Computed values

We ran DFT (PBEsol) on LuTaO4 in Cmmm and found that its lowest zone-center optical phonon frequency (negative if imaginary) is -63.64 1/cm, its direction-averaged optical dielectric constant is 5.074 and its directionally averaged long-wavelength refractive index is 2.252. In experiments on LuTaO4 (M'-type fergusonite, P2/a, P2/c), the electronic permittivity is 4.18 (ceramic, 300 K, infrared reflectivity fit).
We ran DFT (PBEsol) on ordered NiGe0.125Si0.875 in Cm (biaxial ε∥ = +1.6%, (001) plane) and found that its calculated bandgap energy is 0.00 eV.
When TiO2 in C2221 is calculated with DFT (PBE), the volume per atom is 24.6 Å³/atom. In the lab, TiO2 (P42/mnm) shows a volume of 10.39 Å³/atom (diffraction).
When CdS in P63mc is calculated with DFT (r2SCAN), the volume per atom is 25.4 Å³/atom. Experiment gives CdS (F-43m) a volume of 24.81 Å³/atom (diffraction).
We ran DFT (LDA) on C40 CrSi2 (biaxial ε∥ = -1.5%, (0001) plane) and found that its lowest zone-center optical phonon frequency (negative if imaginary) is 214.8 1/cm.
We ran DFT (PBEsol) on Cs2AgInI6 in Fm-3m and found that its formation energy is -1.05 eV/atom.
When Ba3SnTi2O9 in P4/mmm (at p = 16 GPa) is calculated with WC, the volume per atom is 12.2 Å³/atom.
When AlGaO3 in R3c (+2% biaxial strain in the (11-20) plane) is calculated with MACE-MPA-0 (machine-learned potential), the strain energy Es is 8.899 meV/atom and the average in-plane normal stress (+ tensile, − compressive) is 7.388 GPa.
We ran PET-OMat-S (machine-learned potential) on NbMnN in I41md ((001) in-plane biaxial strain of +2%, no out-of-plane cell relaxation) and found that its strain energy Es is 15.07 meV/atom and its average in-plane normal stress (+ tensile, − compressive) is 9.221 GPa.
When Mo6PtAl in Pm-3 is calculated with DFT (PBEsol), the volume per atom is 15.1 Å³/atom.
When Ti6TaVC4 in Cm (at p = 9 GPa) is calculated with DFT (r2SCAN), the density of states within about 0.4 eV of the Fermi energy is 0.565 states/eV per atom.
When a sheet of BiSbS3 is calculated with DFT (PBEsol), the E_vac − E_VBM is 5.86 eV.
When zinc-blende GeC in F-43m is calculated with DFT (PBE), the calculated density is 5.749 g/cm3, the mean nearest-neighbour (NN) spacing is 1.995 Å, the a is 4.607 Å and the minimum pair distance r_min around Ge sites is 1.995 Å.
When Mo3ReS8 in Pmm2 (biaxial ε∥ = -3%, (010) plane) is calculated with PBE+D3(BJ), the volume per atom is 16.4 Å³/atom.
We ran LDA (VWN) on Hf3ZrO8 in Amm2 and found that its effective mass of electrons is 0.81 m_e.
When InGaPSb in R3m (shear strain of +2.25% between the [0001] and [1-100] directions) is calculated with SevenNet-l3i5 (machine-learned potential), the strain energy Es is 0.874 meV/atom and the shear component of the stress tensor is 0.439 GPa.
We ran SevenNet-l3i5 (machine-learned potential) on LiNbO3 in Pnma and found that its energy relative to the Pm-3m phase is -127.5 meV/atom.
When NbW3S8 in Cm (-3% strain applied along the [010] axis) is calculated with GFN1-xTB (tight binding), the volume per atom is 16.3 Å³/atom.
When In2Ga3AsN4 in P1 is calculated with DFT (PBE) (remark: doubtful: the gap is so narrow that the bands may be inverted), the directionally averaged hole effective mass (harmonic mean) is 0.088 m_e.
We ran PBE+D4 on chalcopyrite AgAlSe2 in I-42d (remark: without LO-TO splitting) and found that its top zone-centre optical mode is 360 1/cm.
We ran HSE06@PBE on ordered Hf0.5Zr0.5Se2 in P21/m and found that its calculated lowest direct bandgap is 1.551 eV.
We ran vdW-DF-C09 on Mo3NbS8 in Pmm2 and found that its density of states within about 0.4 eV of the Fermi energy is 0.244 states/eV per atom.
We ran DFT (PBEsol) on ordered PbS0.5Se0.5 in R-3m (at p = 0.5 GPa) (remark: without LO-TO splitting) and found that its top zone-centre optical mode is 191 1/cm.
We ran MACE-MPA-0+D3(BJ) (machine-learned potential) on Ga2AlN3 in P3m1 (+3% biaxial strain in the (0001) plane) (remark: without LO-TO splitting) and found that its top zone-centre optical mode is 732 1/cm.
When InSb (biaxial ε∥ = +3%, (001) plane) is calculated with DFT (LDA), the volume per atom is 34.5 Å³/atom. As measured, unstrained InSb (F-43m) has a volume of 33.85 Å³/atom (diffraction).
We ran DFT (r2SCAN) on PbZnTe2 in R-3m and found that its volume per atom is 28.8 Å³/atom.
When L10 FePt in P4/mmm (biaxial ε∥ = +1%, (001) plane) is calculated with DFT (r2SCAN), the density of states within about 0.2 eV of the Fermi energy is 0.649 states/eV per atom, the Fermi velocity averaged over the Fermi surface is 5.015 10⁵ m/s, the spin polarisation of the electronic states near the Fermi level is -60.47 %, the highest spin moment of any atom is 3.274 Bohr magnetons, the strain energy Es is 2.056 meV/atom and the average in-plane normal stress (+ tensile, − compressive) is 2.776 GPa. Experimentally, FePt (P4/mmm) has an ordered moment of 2.8 μB (for Fe, by neutron diffraction, on a bulk sample).
We ran LAK on Si2GeO6 in C222 (biaxial ε∥ = -3%, (100) plane) and found that its calculated bandgap energy is 5.08 eV.
We ran RPBE on ordered AlP0.5Sb0.5 in P3m1 and found that its volume per atom is 25.9 Å³/atom.
When VNb3S4Se4 in P-3m1 is calculated with PBE+D3(BJ), the net magnetization is 0.06 Bohr magnetons per atom.
When a 2D slab of PbO (in-plane uniaxial ε = +1.2%, ⊥ shortest lattice translation) is calculated with DFT (r2SCAN), the effective mass of electrons is 0.43 m_e.
We ran Tersoff (force field) on Ge7Si3 in R3m (at 0.5 GPa) and found that its volume per atom is 21.7 Å³/atom.